Calculated properties

crystal & symmetry & system & measured & theory & remark & result \\
\hline
Zr₂SnPtSe₈ & - & 2D sheet, -1.6% uniaxial strain along the shortest lattice vector & - & DFT-LDA & - & E(ε) − E(0) 1.593 meV atom⁻¹; uniaxial stress (tension positive) -0.733 N/m \\
Ba₂ZrTiO₆ & Pmm2, No. 25 & P = 9 GPa & - & HSE & - & calculated lowest direct bandgap 4.054 eV \\
MgCaAl₄O₈ & F4̄3m, No. 216 & - & - & MACE-MPA-0 (machine-learned potential) & - & isotropic aggregate VP 8.573 km/s; isotropic aggregate VS 4.298 km/s; θD^el 657.4 K \\
TiTaW & Imma, No. 74 & -2.4% axial strain in the [001] direction & - & EAM (force field) & - & volume 18.0 A^3/atom \\
hcp Ru & P63/mmc & +3.38% shear strain between [0001] and [1-100] & unstrained Ru (P63/mmc): band gap 0 eV (a metal, no gap) & r2SCAN+D3(BJ) & - & calculated electronic band gap 0.00 eV \\
GaP & P-6m2 & - & - & GGA-PBE & - & N(E) within ~0.2 eV of EF 0.419 states/eV per atom; Fermi-surface average of vF 10.21 10⁵ m/s; E − EZB 539.2 meV atom⁻¹ \\
beryllia & F4̄3m, No. 216 & - & BeO (P63mc): shear modulus 143 GPa (density 2.84 g/cm3, not fully dense), Young's modulus 350 GPa (ceramic, 99.5% BeO) & GGA-PBEsol & - & modulus of rigidity (Hill average) 153.5 GPa; modulus of elasticity (Hill average) 372.7 GPa; elastic tensor component C11 343.1 GPa; elastic tensor component C12 154.2 GPa; elastic tensor component C44 212.6 GPa \\
KNaO₈I₂ & R3̄m, No. 166 & - & - & GGA-PBEsol & doubtful: the cell is unstable against strain in DFT & elastic tensor component C11 26.68 GPa; elastic tensor component C12 6.96 GPa; elastic tensor component C13 8.35 GPa; elastic tensor component C33 42.50 GPa; elastic tensor component C44 -8.67 GPa \\
sodium tetrathioarsenate & P4̄3m, No. 215 & fixed Na₃TaS₄ cell & - & HSE06@PBE & - & calculated lowest direct bandgap 3.944 eV \\
tr3-calcium disilicide & - & - & - & GGA-PBEsol & - & resistivity–mean free path product in the basal plane 39.11 10⁻¹⁶ Ω m²; bulk resistivity × MFP, c direction 35.10 10⁻¹⁶ Ω m² \\
In₂GaAsSb₂ & Pmn2₁, No. 31 & -1.2% axial strain in the [100] direction & - & GGA-PBEsol & - & largest As–ligand distance in the first coordination shell 2.664 angstrom; mean transverse strain ε_trans 0.323 % \\
NaLiNb₂O₆ & R3, No. 146 & - & - & MACE-MPA-0 (machine-learned potential) & - & volume 12.0 A^3/atom \\
PtFe₃SiS₂ & R3̄m, No. 166 & - & - & PET-OMat-S (machine-learned potential) & doubtful: it relaxed to a cell whose proportions differ from the given one's by over 8% & bulk modulus 121 GPa \\
NaAgCrF₆ & P321, No. 150 & - & - & r²SCAN & - & calculated k-mesh bandgap (can be wider than the actual bandgap, values under 0.1 eV given as 0) 0.34 eV \\
high-temperature trivanadium pentoxide & C2/c, No. 15 & -3% biaxial strain parallel to (001), zero out-of-plane strain & - & GGA-PBEsol & - & net magnetic moment μ 0.53 μB/atom \\
In₂AlSbAs₂ & Imm2, No. 44 & - & - & PET-MAD-S 1.6 (machine-learned potential) & - & modulus of rigidity (Hill average) 25.82 GPa; modulus of elasticity (Hill average) 66.83 GPa \\
ordered In₀.₅Ga₀.₅S & P6̄m2, No. 187 & under biaxial strain of +4.5% in the (0001) plane & - & PBE+D3(BJ) & doubtful & frequency of the lowest Γ-point optical mode (negative values denote imaginary frequencies) 29.54 cm^-1 \\
Pb₃Zr₂S₇ & I4/mmm, No. 139 & - & - & GGA-PBE & doubtful & harmonic average of the effective mass of holes over crystal directions 0.896 m0 \\
HfSnSSe₃ & P3m1, No. 156 & under biaxial strain of +1% in the (0001) plane & - & MACE-MPA-0+D3(BJ) (machine-learned potential) & - & E(ε) − E(0) 1.962 meV atom⁻¹; average in-plane normal stress (+ tensile, − compressive) 1.250 GPa \\
CdSn₂ZnO₄ & P4mm, No. 99 & P = 3 GPa & - & DFT-LDA & doubtful & electron band mass 0.98 m0 \\
Pb₂GaTaN₄ & P4mm, No. 99 & - & - & GGA-PBEsol & - & calculated electronic band gap 0.50 eV \\
MoVS2Se2 & P3m1 & -1.2% biaxial strain in the (0001) plane & - & PBE+D3(BJ) & doubtful: the average over energy may be far from the value at the Fermi level itself, and can even change the other way & N(E) within ~0.2 eV of EF 0.299 states/eV per atom; spin polarization around the Fermi energy -27.38 % \\
Ir₂GeSi₂ & I4/mmm, No. 139 & - & - & GGA-PBEsol & - & N(E) within ~0.2 eV of EF 0.367 states/eV per atom \\
Mn₂Ir₄HgGe & R3̄m, No. 166 & under biaxial strain of -3% in the (0001) plane & - & GGA-PBE & - & volume 14.6 A^3/atom \\